First-principles data

trigonal Fe2Co9Pd (space group P3m1); MS-PBEl; magnetic moment per atom 1.73 μ_B/atom
orthorhombic NiAgCu12Ge2 (space group Imm2); DFT-PBEsol; calculated band gap Eg 0.00 eV
L12 PtNi3 (space group Pm-3m), spins ferromagnetic; HSEsol; magnetic moment per atom 0.78 μ_B/atom; vs experiment: PtNi3 (Cu3Au type, Pm-3m): saturation moment per atom = 0.415 μB (0 K, ordered state)
WO3 (space group Pbcn); DFT-HSE06 (remark: doubtful: the result may have an error that comes from the set-up or the analysis); harmonic mean of the directional hole effective masses 1.790 mₑ
trigonal Ag7Ni2Sn3 (space group P3m1); DFT-PBEsol; density of states N(E) averaged over approximately EF ± 0.4 eV 0.570 states/eV per atom; spin polarization near the Fermi level -13.50 %; maximum spin magnetic moment on a single atom 0.267 μB
tetragonal Sr2ZnF6 (space group I4/mmm); HSE06+BSE; Eb (lowest direct exciton) 1.941 eV; EX (lowest bright state) 6.731 eV; real part of the complex refractive index at 589 nm with excitonic effects 1.522
Ti6ZnGa (space group Pm-3), +4.5% biaxial strain in the (001) plane; DFT-HSE06; calculated band gap Eg 0.00 eV
trigonal InGa2Sb3As6 (space group P3m1), constrained to the InGa2Al3As6 lattice; DFT-HSE06; density of states N(E) averaged over approximately EF ± 0.4 eV 0.323 states/eV per atom
orthorhombic gallium(II) sulfide (GaS) (space group Pnnm), relaxed from the Pnnm structure; DFT-PBEsol; formation energy per atom -0.60 eV per atom; vs experiment: GaS (P63/mmc): formation enthalpy = -210 kJ/mol, or -1.09 eV/atom (298 K, thermochemical tables)
tetragonal Ta2AuNiCu2In2 (space group P-4m2); DFT-PBEsol; softest optical mode frequency at q = 0 (negative if unstable) 40.73 cm^-1
monoclinic TaNbCN (space group C2); BLYP (remark: doubtful: it includes the strain energy of another functional's geometry); formation energy per atom -0.91 eV per atom
orthorhombic Sc2PtAgAl4 (space group Amm2); DFT-r2SCAN; density ρ 5.921 g/cm³; mean nearest-neighbour (NN) spacing 2.613 Å; unit-cell parameter a 6.695 Å; lattice parameter b 4.247 Å; lattice parameter c 9.878 Å; mean bond length between the Pt site and its 9 nearest neighbours 2.699 Å